First-principles data

formula & space group & case & method & result & lab value \\
\hline
In$_{3}$I$_{2}$Br & P$\bar{6}$m2 & - & DFT (PBEsol) & electron effective mass 0.20 m_0 & - \\
TaMoC2 & P4/mmm & - & DFT (PBEsol) & ΔE$_{f}$ -0.3 eV per atom & - \\
V$_{2}$H (vanadium hydride) & C222 & - & r2SCAN meta-GGA & longest center-to-vertex distance in the V coordination polyhedron 1.778 Å & - \\
Ba$_{2}$Te$_{3}$ (barium telluride) & I4$_{1}$md & - & DFT (PBE) & crystal density 5.483 g/cc; average nearest-neighbor distance 3.196 Å; unit-cell parameter a 6.613 Å; lattice constant c 18.21 Å; avg. 1NN shell distance (Te site) 3.328 Å & - \\
SrTiO$_{3}$ (strontium titanium oxide) & Amm2 & +1.6% [100] uniaxial strain & PET-MAD-S 1.6 (machine-learned potential) & average volume per atom 12 Å^3/atom & unstrained SrTiO3 (Pm-3m): volume = 11.91 Å³/atom (diffraction) \\
4H-Si & P63/mmc & - & DFT (PBEsol) & theoretical minimum vertical band gap 1.206 eV & Si (Fd-3m): smallest direct gap = 3.48 eV \\
MgCoO2 & R-3m & at 6 GPa & vdW-DF2 & total DOS at the Fermi energy 0.685 states/eV per atom; Fermi velocity averaged over the Fermi surface 1.271 10⁵ m/s; electron spin polarization in an energy window around E$_{F}$ -100 %; largest local magnetic moment (spin contribution) 2.563 μB & - \\
NbZrGe2O8 & P-4m2 & at 1.5 GPa & SevenNet-l3i5 (machine-learned potential) & average volume per atom 11 Å^3/atom & - \\
Co$_{3}$PtTe$_{4}$ (cobalt platinum telluride) & P2/m & - & DFT (PBE) & density of electronic states g(E) within roughly 0.2 eV on either side of the Fermi level 0.855 states/eV per atom; electron spin polarization in an energy window around E$_{F}$ -4.88 %; largest local magnetic moment (spin contribution) 0.708 μB & - \\
Sn$_{3}$SSe$_{5}$ & P3m1 & - & SevenNet-0+D3(BJ) (machine-learned potential) & lowest optical phonon frequency at Γ (imaginary shown as negative) 17.38 1/cm & - \\
Sr$_{3}$ZrTi$_{2}$O$_{9}$ (strontium zirconium titanium oxide) & P4/mmm & (001) in-plane biaxial strain of +1.6% & MACE-MPA-0 (machine-learned potential) & E(ε) − E(0) 6.957 meV atom⁻¹; average in-plane stress (tensile positive) 5.126 GPa & - \\
ordered Sn$_{0.25}$Ge$_{0.75}$S & C2/m & - & r2SCAN meta-GGA & unit-cell parameter a 12.87 Å; b 3.884 Å; lattice constant c 6.885 Å; crystal density 4.560 g/cc; average nearest-neighbor distance 2.594 Å; conventional-cell β 100.5 degrees & - \\